Simulation summary

We ran rev-vdW-DF2 on AlCl3 [C2/m] and found that its volume is 22 Å³/atom. As measured, it has a volume of 22.09 Å³/atom (diffraction). When CuGa<sub>2</sub>Ge<sub>2</sub>P<sub>5</sub> [C2, monoclinic] is calculated with HSE06 hybrid DFT, the calculated least direct gap is 1.90 eV. When spinel MgSc<sub>2</sub>Te<sub>4</sub> is calculated with r2SCAN+rVV10, the energy of formation is -1.3 eV/atom. When PbBeF<sub>4</sub> [I4<sub>1</sub>/a, tetragonal] (temperature: 300) is calculated with r2SCAN meta-GGA, the lattice thermal conductivity in its best direction at 300 K by the Boltzmann equation in r2SCAN is 1.46 W/(m K), the mean lattice thermal conductivity with one isotope of each element at 300 K by the Boltzmann equation in r2SCAN is 1.34 W/(m K), the share of the heat-carrying phonons' scattering that is by four-phonon collisions at 300 K by the Boltzmann equation in r2SCAN is 18 % and the free path beyond which half of the heat is carried at 300 K by the Boltzmann equation in r2SCAN is 2.6 nm. We ran DFT (PBEsol) on OsO2Cl [P4/mmm] and found that its net moment is 0.0 μB/atom. We ran r2SCAN+rVV10, averaged at 300 K on Mg<sub>2</sub>CdAs<sub>2</sub> [P3m1, trigonal] and found that its mean hole mass is 0.42 mₑ. When Zn<sub>3</sub>WN<sub>4</sub> [I-42m, tetragonal] is calculated with a calculation of effective masses (r2SCAN on LDA's structure, without spin-orbit coupling), the electron mass in the lightest direction is 0.60 mₑ, the electron mass in the heaviest direction is 2.28 mₑ, the density-of-states mass of the electrons is 1.73 mₑ, the electrons' distance to the next band at their edge is 0.01 eV, the electrons' least distance to the next band, among the states near their edge is 0.00 eV and the mean hole mass is 1.30 mₑ. When BiF<sub>5</sub> [I4/m, tetragonal] is calculated with the Bethe-Salpeter equation (on r2SCAN's bands), the total oscillator strength of the first bright exciton is 0.48 per nm³, the height of the lowest singlet exciton above the lowest triplet is 432.5 meV, the best-polarised oscillator strength of the first bright exciton is 0.7 per nm³, the binding energy of the lowest singlet exciton by the Bethe-Salpeter equation is 2.483 eV and the height of the first bright exciton above the lowest singlet is 545 meV.